YCoO3 (R-3c), spin-paired calculation
functional: r2SCAN+U
volume: 10 A^3/atom

Zn2GeSiAs4 (I-4)
functional: HSE06
calculated direct band gap: 1.59 eV

SiTeS (Cc)
functional: r2SCAN+rVV10
m_h* along the heaviest direction: 1.86 mₑ
vertical energy spacing from the valence band edge to the next band below: 1.22 eV
smallest vertical gap to the next band up among states near the conduction band edge: 0.00 eV
minimum splitting between the top two valence bands near the VBM: 1.02 eV

RaAcPt2 (P21/m)
functional: isotropic Eliashberg theory in r2SCAN
isotropic Eliashberg T_c (r2SCAN): 0.0 K

Bi2S3 (P63mc)
functional: evGW0
calculated energy band gap: 1.4 eV
lab value: Bi2S3 (orthorhombic, Pnma): band gap 1.3 eV

RbNaTa2O6 (Amm2)
functional: r2SCAN
mass density: 7.39 g/cc
cohesive energy E_c: 6.33 eV per atom

Na2ZnSiTe4 (C2)
functional: r2SCAN+rVV10
formation energy per atom: -0.6 eV per atom

LiRh2In (Fm-3m)
functional: r2SCAN
volume: 15 A^3/atom